Simulation summary

ordered WGe0.5Si1.5 (Cmmm, No. 65) (-3% uniaxial strain along [100], other dimensions held) was studied in SevenNet-0 (machine-learned potential), where its frequency of the lowest Γ-point optical mode (negative values denote imaginary frequencies) equals 74.81 cm^-1. Na2SiO3 (Cmc21) was studied in revPBE, where its effective mass of electrons equals 0.48 mₑ. Mg2SnHfO6 (R3) was studied in LDA (remark: doubtful: it includes the strain energy of another functional's geometry), where its heat of formation equals -2.96 eV per atom. Within PBEsol, CoPd2Ni3 (C2, No. 5) is found to have a smallest first-neighbour distance of nickel of 2.494 Å and a largest Ni–ligand distance in the first coordination shell of 2.774 Å. Within PBE, niobium nitride (NbN) (I41md, No. 109) is found to have a volume of 10.9 A^3/atom. When NbN (Fm-3m) is measured, the volume is 10.57 Å³/atom (diffraction). Within r²SCAN, nickel(II) sulfide (NiS) (P63/mmc, No. 194) (on the lattice of NiSe) (remark: doubtful) is found to have a total magnetic moment per atom of 0.84 μB per atom. Within rVV10, LuIn2GaO6 (P-6m2, No. 187) is found to have a volume of 13.4 A^3/atom. silica (SiO2) (I41/amd, No. 141) was studied in RPBE, where its calculated band-gap energy equals 6.01 eV. Experiment gives SiO2 (phase not stated) a band gap of 9.0 eV (indirect). B20 iron monosilicide (-3% uniaxial strain along [001], other dimensions held) was studied in PBE (remark: doubtful: the gap is so narrow that the bands may be crossed or inverted), where its calculated band-gap energy equals 0.10 eV. When unstrained FeSi (P213) is measured, the band gap is 0.06 eV (electrical transport). Within PBEsol, ScTaIn2As2 (F222) (+2.25% biaxial strain in the (001) plane, other dimensions held) is found to have a density of electronic states g(E) within roughly 0.2 eV on either side of the Fermi level of 0.505 states/eV per atom, a strain-induced change in total energy of 13.07 meV per atom and a direction-averaged in-plane stress σip (positive for tension) of 4.714 GPa. TaW2MoS8 (Pmm2, No. 25) was studied in GFN1-xTB (tight binding), where its volume equals 16.9 A^3/atom. AlBN2 (R3m, No. 160) (+0.5% uniaxial strain along [0001]) was studied in PBEsol (remark: without LO-TO splitting), where its highest optical phonon frequency at Γ equals 1012 cm^-1. Within SevenNet-l3i5 (machine-learned potential), MnCoB8 (P2/m, No. 10) (-1.5% biaxial strain in the (001) plane) is found to have a volume of 7.1 A^3/atom. ordered Si1.5Ge0.5C (P3m1, No. 156) was studied in PBE+D3(BJ), where its heat of formation equals 0.19 eV per atom. Within MACE-MPA-0 (machine-learned potential), Sr3GeSe (P3m1) is found to have a heat of formation of -0.87 eV per atom. scandium nitride (ScN) (Fm-3m, No. 225) (on the lattice of TbN) was studied in PBE, where its average nearest-neighbor distance equals 2.454 Å and its avg. NN distance at the Sc site (6 neighbors) equals 2.454 Å. selenium tetrafluoride (SeF4) (P212121, No. 19) was studied in PBE+D3(BJ), where its volume equals 16.0 A^3/atom. Na4SbCoO5 (Cmcm) was studied in PBE+U, where its unit-cell edge length a equals 10.08 Å, its lattice parameter b equals 5.842 Å and its unit-cell edge length c equals 10.53 Å. wurtzite GaAs (P63mc) (-1.5% biaxial strain in the (0001) plane) was studied in PBE, where its frequency of the lowest Γ-point optical mode (negative values denote imaginary frequencies) equals 57.57 cm^-1. Within SCAN, LuYAl2O6 (R32, No. 155) (remark: doubtful: it includes the strain energy of another functional's geometry) is found to have a heat of formation of -3.71 eV per atom. Li2Mg3As2Te (P4/mmm, No. 123) was studied in PET-OMAD-S (machine-learned potential), where its heat of formation equals -0.56 eV per atom. An atomically thin sheet of zirconium ditelluride (ZrTe2) was studied in PBEsol, where its frequency of the lowest Γ-point optical mode (negative values denote imaginary frequencies) equals 97.46 cm^-1. InGaNSb (Pmm2, No. 25) was studied in PBE+D3(BJ), where its avg. Fermi velocity vF equals 7.487 10⁵ m/s. Within revPBE+U+D4, Mg2ZnO3 (P-3m1, No. 164) (+2% biaxial strain in the (0001) plane) (remark: without LO-TO splitting) is found to have a highest optical phonon frequency at Γ of 611 cm^-1. Within PBEsol, Zn2NF (P-4m2) (at 5 GPa) is found to have a unit-cell edge length a of 3.115 Å, a D_calc of 5.226 g/cc and an avg. NN distance at the Zn site (2 neighbors) of 1.890 Å. LiLaSb2O7 (I-4m2) (-4.5% biaxial strain in the (001) plane, other dimensions held) was studied in vdW-DF-cx, where its calculated band-gap energy equals 0.51 eV. ordered Ta0.5Nb0.5C (P4/mmm, No. 123) was studied in AM05, where its incompressibility equals 338 GPa. Within BLYP, A15 trivanadium silicide is found to have a frequency of the lowest Γ-point optical mode (negative values denote imaginary frequencies) of 34.94 cm^-1. Within PBE, MnFeCo6 (P4/mmm, No. 123) (-1.6% biaxial strain in the (110) plane) (remark: doubtful) is found to have a density of electronic states g(E) within roughly 0.2 eV on either side of the Fermi level of 1.259 states/eV per atom, a degree of spin polarisation around EF of -32.68 % and a maximum atom-resolved spin moment of 2.457 μB. Pb2TaTiO6 (Fm-3m, No. 225) was studied in revTPSS, where its DOS at EF equals 0.272 states/eV per atom. Ti3Nb2Cr3N8 (Pm) was studied in r²SCAN (remark: doubtful: it includes the strain energy of another functional's geometry), where its heat of formation equals -1.28 eV per atom. Within PBEsol, Sr3VMnO8 (R3m, No. 160) (+2% biaxial strain in the (0001) plane) is found to have a unit-cell edge length a of 5.646 Å, a unit-cell edge length c of 19.86 Å, a D_calc of 4.514 g/cc, an average nearest-neighbor distance of 1.873 Å, a smallest first-neighbour distance of vanadium of 1.688 Å and a largest V–ligand distance in the first coordination shell of 1.721 Å.